First-principles data

crystal  space group  system  measured  theory  theoretical band gap [eV]
zinc-blende Si0.5Ge0.5(110)  -  11.9 Å film, hydrogen-capped  Si0.5Ge0.5 (alloy, amorphous): optical gap 1.43 eV (film, hydrogenated a-Si,Ge:H, about 50 at.% Ge, magnetron sputtered, Tauc plot)  PBE  1.0
hexagonal MoO3 (molybdenum trioxide)  P6/mmm  -  MoO3 (orthorhombic alpha-MoO3, Pnma): band gap 3.2 eV  HSE03  0.6
rhombohedral PbSiAsSb  R3m  -  -  HSE06@PBE  0.6
tetragonal Sn3MgO4  I4mm  -  -  r2SCAN  1.6
Si2GeC  P-4m2  -  -  r2SCAN+rVV10  0.0
rhombohedral Al2NP(11-20)  R3m  5.2 Å film  -  PBE+D3  0.8
monoclinic VHfS4  P2/m  two-dimensional (2D) nanosheet, 2 layers  -  PBE  0.0
ZrWSi2  -  (010) surface slab, about 10 Å thick (on the ordered crystal's own axes), with Hf for the outermost Zr  -  r2SCAN  0.0
rhombohedral Ni4Co2Fe(11-20)  R-3m  6.1 Å film  -  PBEsol  0.0
rhombohedral ordered ScInAl0.5Ga1.5O6  R3  -  -  LDA  2.7
monoclinic InBiS3  Cm  -  InBiS3 (Pnma): band gap 1.3 eV (film, 500 nm, optical absorption)  GW (G0W0@PBE)  1.8
monoclinic ordered NaTa0.5Nb0.5O3  C2  -  -  B3LYP  5.7